Simulation summary

Task: estimate the MACE-MPA-0 (machine-learned potential) result for Sc2SeP (P63/mmc, #194).
Answer: volume 20 Å³/atom

Q: What does HSE06 give for Ba2Sb (I4/mmm, #139)?
A: The computed band gap is 0.0 eV.

Q: What does r²SCAN+D3(BJ) give for MgAg2TiS4 (I-42m, #121)?
A: The volume is 22 Å³/atom.

Q: What does PBEsol+DMFT give for Mg3NiPd2 (P4/mmm, #123)?
A: The largest lasting moment of a d shell in the paramagnet is 0.072 μB, the largest instantaneous moment of a d shell is 0.843 μB and the mass enhancement of the quasiparticles is 1.116.

Q: What does r²SCAN+SOC give for Pb3MgSnTe5 (R3m, #160)?
A: The volume is 33 Å³/atom.

Q: What does rVV10 give for Hg6SeSTe4 (C2, #5)?
A: The computed smallest direct gap is 0.857 eV.

Task: estimate the HISS result for Cd4MnSe2Te3 (Imm2, #44) (remark: not the ground state).
Answer: computed band gap 1.6 eV

Q: What does PBEsol give for wurtz-kesterite Ag2ZnSiS4?
A: The static dielectric constant is 9.

Q: What does r2SCAN give for Mg2HgPb (Fm-3m, #225)?
A: The computed band gap is 0.0 eV.

Task: estimate the r2SCAN result for Na2AgAsTe4 (I-4, #82) (remark: doubtful).
Answer: mean electron effective mass 0.93 m_e

Task: estimate the AM05 result for Pd5In (P-62m, #189).
Answer: lowest optical phonon at the zone centre (negative if imaginary) 86.31 cm⁻¹

Task: estimate the r²SCAN+D3(BJ) result for ZrTiTe4 (P2/m) (at 1.5 GPa).
Answer: density of states within about 0.2 eV of the Fermi level 0.325 states/eV per atom

Task: estimate the LDA result for Ga2Al3P4As (Imm2) (+2.4% biaxial strain in the (010) plane).
Answer: volume 21 Å³/atom

When TiO2 (P42/mnm) is measured, the volume is 10.41 Å³/atom (diffraction).
Q: What does GFN1-xTB (tight binding) give for TiO2 (Pna21)?
A: The volume is 21 Å³/atom.

Q: What does r²SCAN+D3(BJ)-ATM give for ZrNbAlC (P-3m1)?
A: The density of states within about 0.2 eV of the Fermi level is 0.329 states/eV per atom.

Q: What does PET-OMAD-S (machine-learned potential) give for W2Mo4RuAg (Pmmm)?
A: The volume is 15 Å³/atom.

Q: What does PBEsol give for ordered Hf0.5Ti0.5Cu2In (P4/mmm, #123)?
A: The phonon-limited resistivity at 300 K is 17 μΩ cm.

Q: What does N12 give for ScZrIr2 (C2/m, #12)?
A: The density of states within about 0.4 eV of the Fermi level is 0.621 states/eV per atom.

Q: What does r2SCAN give for Sr2AuAl (R3m, #160) (on the lattice of Sr2PdAl)?
A: The density of states within about 0.2 eV of the Fermi level is 0.877 states/eV per atom, the mean Fermi velocity is 3.652 10⁵ m/s, the Drude plasma energy (mean over directions) is 3.741 eV, the Drude plasma energy (in the basal plane) is 4.317 eV, the resistivity times mean free path, ρλ (mean over directions) is 18.07 10⁻¹⁶ Ω m² and the resistivity times mean free path, ρλ (in the basal plane) is 14.46 10⁻¹⁶ Ω m².

Task: estimate the PBEsol result for Hf2Zr2O (P-3m1, #164) (remark: without LO-TO splitting).
Answer: highest zone-center phonon frequency 435 cm-1

Task: estimate the PET-OMat-S (machine-learned potential) result for ordered LiSrP0.5As0.5 (P-6m2, #187).
Answer: elastic constant C44 34.78 GPa, Poisson's ratio (Hill average) 0.178, longitudinal speed of sound in a polycrystal 4.944 km/s, transverse speed of sound in a polycrystal 3.095 km/s and elastic Debye temperature 356.1 K

Q: What does LDA (VWN) give for Ba3MgO4 (Pm-3m, #221)?
A: The hole mass (harmonic mean over directions) is 0.834 m_e.

Q: What does G0W0+BSE give for Al6TeO12 (R-3, #148)?
A: The binding energy of the lowest direct exciton is 1.050 eV and the refractive index at 589 nm with excitons is 1.861.

Q: What does PET-OMat-S (machine-learned potential) give for ordered HfCuSiAs0.5P0.5 (P4mm, #99)?
A: The elastic constant C44 is 73.06 GPa, the Poisson's ratio (Hill average) is 0.274, the longitudinal speed of sound in a polycrystal is 5.077 km/s, the transverse speed of sound in a polycrystal is 2.833 km/s and the elastic Debye temperature is 375.9 K.

Q: What does PET-OMat-S (machine-learned potential) give for CsNaCdTe2 (I-4m2)?
A: The formation energy is -0.9 eV/atom.

Q: What does HSE06 give for Mg3Ir2RhAl3 (P-62m)?
A: The density of states within about 0.2 eV of the Fermi level is 0.302 states/eV per atom.

Task: estimate the r2SCAN result for Li6Br2I3Cl (P1, #1).
Answer: static dielectric constant 5

Task: estimate the r2SCAN result for ordered Ba0.5Sr0.5Ag2GeSi (Amm2, #38) (+4.5% biaxial strain in the (001) plane) (remark: without LO-TO splitting).
Answer: highest zone-center phonon frequency 312 cm-1

Q: What does r2SCAN give for Ta2GaGe (R3m, #160)?
A: The density is 12.47 g/cm³, the mean distance to the nearest neighbour is 2.798 Å, the lattice constant a is 2.951 Å, the lattice constant c is 26.70 Å and the mean distance from the Ge site to its 6 nearest neighbours is 2.795 Å.

Q: What does LDA give for Zr2ReRh (P4/mmm, #123) (on the lattice of Zr2FeRh)?
A: The density of states within about 0.2 eV of the Fermi level is 0.298 states/eV per atom.

Task: estimate the r2SCAN result for CuIn3P2S2 (P-4m2).
Answer: lattice constant a 4.084 Å, lattice constant c 11.25 Å, density 4.726 g/cm³ and mean distance to the nearest neighbour 2.458 Å

Experimentally, GeS2 (I-42d) has a volume of 22.88 Å³/atom (diffraction).
Q: What does LDA give for GeS2 (P63mc)?
A: The volume is 19 Å³/atom.